| compound | symmetry | system | method | remark | result | lab value |
|---|---|---|---|---|---|---|
| Cr2InGaO8 | P-3m1 | - | DFT-r2SCAN | - | mh* (harmonic average over directions) 1.197 m_e | - |
| SbSeBr (antimony selenide bromide) | P6_3mc | - | HSE06+D3 | - | elastic constant C33 18.40 GPa; elastic constant C44 4.98 GPa; VRH Poisson's ratio 0.271 | - |
| In9Ir2Sr | P6/mmm | - | SG4 | - | DOS near EF (about ±0.4 eV) 0.310 states/eV per atom | - |
| Cd3Au4Ti2 | P-3m1 | - | SOGGA | - | calculated energy gap 0.0 eV | - |
| tetragonal chromium monoboride | I4_1/amd | pressurized to 15 GPa | LAK | - | DOS near EF (about ±0.2 eV) 0.451 states/eV per atom | - |
| InAlSi2Te6 | P312 | - | PBEsol+D3 | - | softest optical mode frequency at q = 0 (negative if unstable) 47.80 cm-1 | - |
| Ni6Rh3V2Ta | C2/m | (100) plane strained biaxially by +3% | DFT (LDA) | - | DOS near EF (about ±0.4 eV) 0.992 states/eV per atom | - |
| cubic LaTiO3 | Pm-3m | at 16 GPa | DFT (LDA) | - | volume per atom 11 A^3/atom | LaTiO3 (Pm-3m) at ambient pressure: volume = 12.05 Å³/atom (diffraction) |
| AlMo5 | Cmmm | +1.5% biaxial strain in the (010) plane | HSEsol | - | calculated energy gap 0.0 eV | - |
| Mn2SrTe3 | P-3m1 | - | MS2 | not the ground state | net magnetic moment μ 1.7 μB/atom | - |
| Ni3Fe4Mn | C2 | - | DFT-r2SCAN | - | ΔHf 0.0 eV per atom | - |
| Bi3InAu2 | Amm2 | - | DFT-PBEsol | - | DOS near EF (about ±0.2 eV) 0.480 states/eV per atom | - |
| Al2ZnIr2MnZr2 | Fmm2 | - | MACE-MPA-0 (machine-learned potential) | - | ΔHf -0.6 eV per atom | - |
| U4Ir4TlIn | P4/m | +1.5% biaxial strain in the (001) plane | DFT-r2SCAN | - | DOS near EF (about ±0.2 eV) 1.188 states/eV per atom; spin polarization ratio near the Fermi energy 45.07 %; maximum local spin moment 1.839 μ_B | - |
| MnCu2SiS3Se | Cm | - | optPBE-vdW | - | volume per atom 20 A^3/atom | - |
| C16H11ClO | P1 | - | HSE06+D3 | - | calculated smallest direct gap 3.177 eV | - |
| TiHf2Se4Te2 | Cm | - | r2SCAN+D3(BJ) | - | ΔHf -1.3 eV per atom | - |
| YbI2 (ytterbium diiodide) | Pnnm | strained +5.4% in shear between [001] and [100] | EV93 | 4f levels left out | calculated energy gap 4.2 eV | - |
| Ba3SrFe2Se9 | P3m1 | - | TM | not the ground state | net magnetic moment μ 0.0 μB/atom | - |
| Ca2Ni4AgAs3 | P-4m2 | - | DFT-r2SCAN | - | density 6.556 g/cm3; mean nearest-neighbour distance 2.504 Å; cell parameter a 4.116 Å; unit-cell edge length c 9.683 Å; first-shell ⟨d⟩ at the As site 2.397 Å | - |
| C10H10Cl4N2Pt | C2/m | pressurized to 6 GPa | r2SCAN+D3(BJ) | - | volume per atom 10 A^3/atom | C10H10Cl4N2Pt (C2/m) at ambient pressure: volume = 11.74 Å³/atom (173 K, diffraction) |
| Cu4NiCo2 | P1 | - | BEEF-vdW | - | net magnetic moment μ 0.5 μB/atom | - |
| SiSn | P6_3/mmc | - | DFT-PBEsol | - | volume per atom 22 A^3/atom | - |
| InTi2Ge | P4/mmm | - | MS1 | - | calculated energy gap 0.0 eV | - |
| InV3N | Cmcm | - | DFT-PBEsol | - | ΔHf -0.6 eV per atom | - |
| Pb (elemental lead) | I4/mmm | - | DFT-r2SCAN | - | volume per atom 31 A^3/atom | Pb (Fm-3m): volume = 30.33 Å³/atom (diffraction) |
| Al7Mo6 | R-3m | -1% uniaxial strain parallel to [0001] | PET-OMAD-S (machine-learned potential) | - | volume per atom 14 A^3/atom | - |
| CdMgSn2Pb2Se6 | C2 | - | DFT-HSE06 | doubtful: it includes the strain energy of another functional's geometry | ΔHf -0.6 eV per atom | - |
| Fe4Pd3Pt | I4/mmm | opposite spins on successive (001) layers | rMS-RPBEl | - | DOS near EF (about ±0.4 eV) 0.752 states/eV per atom; maximum local spin moment 3.128 μ_B | - |
| NiUSr2O6 | Fm-3m | - | DFT-PBEsol | - | cell parameter a 8.106 Å; density 7.082 g/cm3; mean nearest-neighbour distance 2.173 Å | - |
| U3O8 | P-31m | +5.4% shear strain between [1-100] and [11-20] | CHGNet 0.3.0 (machine-learned potential) | - | energy relative to the unstrained structure 7.004 meV per atom; shearing stress 2.670 GPa | - |
| Hg6Mg2S5Se3 | P3m1 | (11-20) plane strained biaxially by -1.2% | DFT-PBEsol | - | energy relative to the unstrained structure 1.588 meV per atom; average of the two in-plane principal stresses (tension taken as positive) -0.795 GPa | - |